{"compound": "Sc6AsP2S3", "space_group": "C2/m", "method": "PET-MAD-S 1.6 (machine-learned potential)", "E_form [eV atom⁻¹]": -1.9}
{"compound": "Ga3InAs4", "space_group": "Pmm2", "system": "+1% biaxial strain parallel to (010), zero out-of-plane strain", "method": "HSE06", "avg. NN distance r_NN [Å]": 2.495, "minimum distance from As to its nearest neighbors [Å]": 2.466, "distance from As to its farthest first-shell neighbor [Å]": 2.635}
{"compound": "WGe2", "space_group": "I4/mmm", "method": "PET-OMAD-S (machine-learned potential)", "Voigt–Reuss–Hill shear modulus [GPa]": 138.8, "VRH-averaged elastic modulus E [GPa]": 333.7, "elastic constant C11 [GPa]": 337.7, "elastic constant C12 [GPa]": 118.0, "elastic constant C13 [GPa]": 92.52, "elastic constant C33 [GPa]": 401.8}
{"compound": "Sn2SeS3", "space_group": "R-3m", "system": "under biaxial strain of +1.2% in the (0001) plane", "method": "mBJ", "computed minimum direct energy gap [eV]": 1.527}
{"compound": "BaSiP2O8", "space_group": "C2/m", "system": "at 1.5 GPa", "method": "r2SCAN+D4", "remark": "without LO-TO splitting", "highest optical phonon frequency at Γ [cm-1]": 1224}
{"compound": "Fe3Pt", "space_group": "R-3m", "method": "HSE12s", "volume per atom [Å3/atom]": 14, "experiment": "Fe3Pt (Pm-3m): volume = 14.49 Å³/atom (diffraction)"}
{"compound": "rhombohedral Bi", "space_group": "R-3m", "method": "r2SCAN", "volume per atom [Å3/atom]": 37, "experiment": "volume = 35.38 Å³/atom (diffraction)"}
{"compound": "RhAsSe", "space_group": "P2_13", "system": "under biaxial strain of +1.5% in the (111) plane", "method": "PBEsol", "volume per atom [Å3/atom]": 18}
{"compound": "Zn4SrBa", "space_group": "P6/mmm", "method": "PET-OMat-S (machine-learned potential)", "volume per atom [Å3/atom]": 28}
{"compound": "Sn2Ge3SSe4", "space_group": "R3m", "method": "PBEsol", "remark": "without LO-TO splitting", "highest optical phonon frequency at Γ [cm-1]": 222}
{"compound": "ZnPtNb", "space_group": "P-6m2", "method": "PET-MAD-S 1.6 (machine-learned potential)", "Voigt–Reuss–Hill shear modulus [GPa]": 85.76, "VRH-averaged elastic modulus E [GPa]": 223.2, "elastic constant C11 [GPa]": 352.5, "elastic constant C12 [GPa]": 153.8, "elastic constant C13 [GPa]": 79.15, "elastic constant C33 [GPa]": 358.1}
{"compound": "Hg4S3Se", "space_group": "Pmn2_1", "method": "PET-OMat-S (machine-learned potential)", "lowest zone-center optical phonon frequency (negative if imaginary) [cm-1]": 22.76}
{"compound": "NiAgP", "space_group": "F-43m", "system": "at the lattice parameters of CuNiP", "method": "WC", "magnetization M [Bohr magnetons per atom]": 0.0}
{"compound": "B6NP5", "space_group": "Pmm2", "method": "PET-OMat-S (machine-learned potential)", "θ_D from the mean sound velocity [K]": 898.1}
{"compound": "LaPdNiP2", "space_group": "I-4m2", "method": "HSE06", "elastic constant C33 [GPa]": 231.0, "elastic constant C44 [GPa]": 87.42, "Poisson's ratio (Hill)": 0.292, "polycrystalline longitudinal sound velocity [km/s]": 5.561, "polycrystalline transverse sound velocity [km/s]": 3.014, "θ_D from the mean sound velocity [K]": 394.8}
{"compound": "Zn3MgTe4", "space_group": "P-43m", "system": "under biaxial strain of -1.5% in the (110) plane", "method": "HSE06", "computed minimum direct energy gap [eV]": 2.314, "experiment": "unstrained Zn3MgTe4 (alloy, F-43m): band gap = 2.4 eV (UV-vis-NIR transmittance)"}
{"compound": "GaZn2Ti3", "space_group": "P4/mmm", "method": "optB88-vdW", "volume per atom [Å3/atom]": 15}
{"compound": "In2Ga2Sb3As", "space_group": "P3m1", "method": "HSE03", "volume per atom [Å3/atom]": 31}
{"compound": "Sn4Ge7Si", "space_group": "P3m1", "system": "-3% biaxial strain in the (0001) plane", "method": "BLYP", "density of states within about 0.4 eV of the Fermi energy [states/eV per atom]": 0.220, "mean in-plane stress (negative in compression) [GPa]": -3.207}
{"compound": "Pb4HgTeSe4", "space_group": "I4/m", "method": "GFN1-xTB (tight binding)", "remark": "without LO-TO splitting", "highest optical phonon frequency at Γ [cm-1]": 175}
{"compound": "CrWVTa3", "space_group": "Imm2", "method": "SevenNet-0 (machine-learned potential)", "polycrystalline transverse sound velocity [km/s]": 1.442, "θ_D from the mean sound velocity [K]": 193.5}
{"compound": "Ga4As2PSb", "space_group": "I-4", "method": "AM05", "effective mass of electrons [m0]": 0.03}
{"compound": "PbAlBHfSe6", "space_group": "R3", "method": "r2SCAN", "remark": "doubtful", "direction-averaged hole mass m_h (harmonic mean) [m0]": 0.653}
{"compound": "AuAgTi6", "space_group": "Pm-3", "method": "LAK", "computed energy band gap [eV]": 0.0}